First-principles data

[r2SCAN0] monoclinic La2Ti2O7: high-frequency dielectric constant = 4.52
[r2SCAN+D3] calcite CaCO3: polycrystalline shear modulus G = 33.7 GPa, E (polycrystalline average) = 89.3 GPa, orientation-averaged Poisson's ratio = 0.326, C11 = 164 GPa, C12 = 68.6 GPa, C13 = 63.2 GPa [experiment: shear modulus 32 GPa (calcite, 298 K, polycrystalline average), Young's modulus 88.3 GPa (polycrystal, 298 K, pressed powder compact, extrapolated to zero porosity, four-point beam flexure), Poisson's ratio 0.316 (calcite, 298 K, Hill average from measured single-crystal stiffnesses, ultrasonic pulse), C11 144.5 GPa (calcite, single crystal, 298 K), C12 54.2 GPa (calcite, single crystal), C13 51.1 GPa (calcite)]
[revPBE] CeCoIn5 (space group P4/mmm, tetragonal): C33 = 111 GPa, C44 = 33.4 GPa, C66 = 42.2 GPa
[RPBE] BaTiSi3O9 (space group P-6c2): unit-cell edge length a = 6.783 angstrom, cell parameter along the c axis = 9.952 angstrom [experiment: a = 6.6, c = 9.71 Å (benitoite)]
[DFT-PBEsol] C15 ZrCo2 (space group Fd-3m, cubic): unit-cell edge length a = 6.804 angstrom [experiment: a = 6.951 Å (MgCu2 type (C15))]
[SCAN] post-perovskite CaIrO3: V/N = 11.2 Å³/atom [experiment: volume 11.34 Å³/atom (298 K, diffraction)]
[r2SCAN0] rock-salt UO: spin moment of uranium = 1.94 Bohr magnetons
[MS2] Tl3TaS4 (space group I-43m, cubic): calculated energy gap = 2.67 eV [experiment: band gap 2.7 eV (optical absorption edge)]